{"compound": "Ag3CuNi2Sn2", "space_group": "Pm", "method": "PET-OMat-S (machine-learned potential)", "GH [GPa]": 16.06, "Young's modulus (Voigt–Reuss–Hill average) [GPa]": 45.76, "Poisson's ratio from the Hill-averaged bulk and shear moduli": 0.424, "aggregate compressional wave velocity VP [km s⁻¹]": 3.579, "polycrystalline transverse sound velocity [km s⁻¹]": 1.299, "ΘD (elastic) [K]": 173.7}
{"compound": "GeSiO4", "space_group": "P321", "system": "+2% biaxial strain in the (0001) plane", "method": "PET-OMat-S (machine-learned potential)", "energy relative to the unstrained structure [meV atom⁻¹]": 2.825, "direction-averaged in-plane stress σip (positive for tension) [GPa]": 1.296}
{"compound": "B1 ZrN", "method": "PBEsol", "N(E) within ~0.2 eV of EF [states/eV per atom]": 0.326, "average band velocity magnitude at EF [10⁵ m/s]": 10.38, "GH [GPa]": 162.4, "Young's modulus (Voigt–Reuss–Hill average) [GPa]": 406.0, "elastic modulus C11 [GPa]": 590.1, "elastic modulus C12 [GPa]": 110.7, "expt.": "shear modulus 160 GPa, Young's modulus 510 GPa (fcc), C11 471 GPa (295 K, neutron scattering), C12 88 GPa (rock salt)"}
{"compound": "Cr2Ga", "space_group": "I4/mmm", "system": "on the lattice of Cr2Al", "method": "SevenNet-l3i5 (machine-learned potential)", "remark": "without LO-TO splitting", "highest-frequency Γ mode without LO–TO splitting [cm⁻¹]": 311}